First-principles data

formula, space group, experiment, theory, ΔH_f [eV/atom]
rhombohedral chromic bromide, -, formation enthalpy -433 kJ/mol (298 K), vdW-DF2, -0.87
Nd₄InSbS₉, "P4₃2₁2, no. 96", -, optB88-vdW, -1.67
Na₃WO₄Cl, "P4/nmm, no. 129", -, MS2, -2.12
Ag₂Nb(S₂)(P₂S₆), "Pnma, no. 62", -, DFT (PBE), -0.39
perovskite sodium trifluoromanganate, -, -, vdW-DF-cx, -2.55
monoclinic perovskite bismuth manganese trioxide, "C2/c, no. 15", -, BLYP, -1.44
monoclinic gallium monotelluride, "C2/m, no. 12", "formation enthalpy -78.8 kJ/mol (298 K, calorimetry)", vdW-DF2, -0.38
MoI₂ (molybdenum(II) iodide), "Cmce, no. 64", formation enthalpy -105 kJ/mol, r²SCANh, -0.51
PdGa, "P2₁3, no. 198", "formation enthalpy -143.2 kJ/mol (powder, direct synthesis calorimetry)", LAK, -0.55
NbI₅ (niobium(V) iodide), "P1̄, no. 2", NbI5 (phase not stated): formation enthalpy -268.6 kJ/mol (298 K), r²SCAN0, -0.58
Zn₂In₂S₅, "R3m, no. 160", -, r²SCAN0, -0.86
SbSeI (antimony selenide iodide), "Pnma, no. 62", "formation enthalpy -22.3 kcal/mol, or -0.322 eV/atom (vapour pressure measurement)", optB88-vdW, -0.33
CsSbS₂, "P2₁/c, no. 14", -, PBE0, -0.81
Ta2AlC MAX phase, P63/mmc, -, B3LYP, -0.59
Bi₆Cu₃S₁₀I, "Pnma, no. 62", -, r²SCAN0, -0.40
double perovskite barium magnesium tungstate, -, -, r²SCAN+D4, -3.05